r2SCAN+rVV10 run on Fe2PdS4 (P-1) finished: net magnetic moment = 0.00 μB/atom
r2SCAN+rVV10 run on monoclinic TaNb₂Te₅ (C2/m) finished: density = 7.83 g/cm³, energy above competing phases = 9 meV/atom, cohesive energy = 4.80 eV/atom, states at Fermi level = 0.35 per eV per atom
PBEsol+DMFT at 600 K with a fixed double counting, paramagnetic run on cubic W₃Mo₄Co (Im3̄m) finished: paramagnet's gap by DMFT = 0.0 eV, mass enhancement by DMFT = 1.72, electronic heat capacity coefficient γ by DMFT, per formula unit = 37.6 mJ/(mol K²), largest instantaneous local moment along one axis by DMFT = 1.74 μB, paramagnet's largest lasting local moment along one axis by DMFT = 0.96 μB
r²SCAN run on C14 TaFe₂ finished: shear modulus = 103 GPa, Young's modulus = 264 GPa; vs experimental value: Young's modulus = 282 GPa (nanoindentation)
r2SCAN+rVV10 run on triclinic Hf₂WO₇ (P1̄) finished: formation energy = -3.21 eV/atom
r²SCAN run on rhombohedral ZrNb₂Fe₄Co(011̄2) surface (R3m) finished: surface energy = 2.50 J/m2
r2SCAN+rVV10 run on rhombohedral YGaO₂ (R3̄m) finished: density = 5.18 g/cm³, energy above competing phases = 125 meV/atom, cohesive energy = 6.07 eV/atom, states at Fermi level = 0.08 per eV per atom
r²SCAN run on orthorhombic LaFeSiH (Pnma) finished: bulk modulus = 79 GPa
r²SCAN run on Mg2TaO4 (Imm2) finished: theoretical least direct gap = 1.19 eV
r2SCAN+rVV10 run on CoC4 (P-3m1) finished: formation energy = 0.17 eV/atom
r²SCAN run on trigonal Mn₂TcO₆ (P3̄1m) finished: net magnetic moment = 0.00 μB/atom
HSE run on monoclinic Ge₂Te₃ (C2/c) finished: theoretical band gap = 0.78 eV
r2SCAN+rVV10 run on orthorhombic gallium monoxide (GaO) (Pbca) finished: density = 5.04 g/cm³, energy above competing phases = -7 meV/atom, cohesive energy = 4.74 eV/atom
r2SCAN+rVV10 run on monoclinic NbTeF₂ (P2/m) finished: volume = 22.3 Å³/atom
r2SCAN+U run on beta-iron(II) molybdate (C2/m) finished: volume = 13.8 Å³/atom
r2SCAN+rVV10 run on CuNiCoSnS4 (I-4) finished: theoretical least direct gap = 0.45 eV
r2SCAN+rVV10 run on tetragonal Zn₃Sb₂As₄ (P4₃2₁2) finished: theoretical band gap = 1.14 eV
r2SCAN+rVV10 run on Li2CaF4 (I422) finished: formation energy = -3.51 eV/atom
r2SCAN+rVV10 run on orthorhombic RuAu₃P₃ (Pmn2₁) finished: net magnetic moment = 0.00 μB/atom
r²SCAN run on triclinic Cr₂InSi (P1̄) finished: volume = 15.8 Å³/atom
r²SCAN run on tetragonal Mn₂Pd₂ZnGa (P4/mmm) finished: formation energy = -0.42 eV/atom
r2SCAN+rVV10 run on Cd2AsSe4F (P-3m1) finished: density = 5.83 g/cm³, energy above competing phases = 305 meV/atom, cohesive energy = 2.66 eV/atom, states at Fermi level = 0.52 per eV per atom
r²SCAN run on In2B3 (Fm-3) finished: formation energy = 0.41 eV/atom
r²SCAN run on orthorhombic Zr₃N(100) surface (Pnma) finished: work function = 3.13 eV
r²SCAN run on hexagonal Y₂ZrBi₂Se(112̄0) surface (P6₃/mmc) finished: surface energy = 0.85 J/m2
r2SCAN+U run on hexagonal HfVO₃ (P6₃/mmc) finished: formation energy = -2.82 eV/atom
G0W0 from HSE06 with spin-orbit coupling run on hexagonal ScTaN₂ (P6₃/mmc) finished: inversion energy by G0W0 (negative if inverted) = 0.34 eV, margin of the class by G0W0 = 0.34 eV, lasting inversion energy by G0W0 = 0.34 eV
HSE run on orthorhombic Al₂WO₆ (Pbcn) finished: theoretical band gap = 4.01 eV
HSE run on Rh2O3(II)-type Fe2O3 (Pbcn) finished: theoretical band gap = 3.09 eV; vs experimental value: Fe2O3 (hematite, R-3c): band gap = 2.2 eV (direct)
r²SCAN run on pyrochlore yttrium dititanate (Fd3̄m) finished: density = 4.98 g/cm³, energy above competing phases = 9 meV/atom, cohesive energy = 7.05 eV/atom; vs experimental value: density = 5.03 g/cm³ (pyrochlore, directly measured density)
HSE run on monoclinic TiGeMoO₆ (Pc) finished: net magnetic moment = 0.00 μB/atom
r2SCAN+rVV10 run on hexagonal Au₂IrWSe₆ (P6₃/mcm) finished: net magnetic moment = 0.00 μB/atom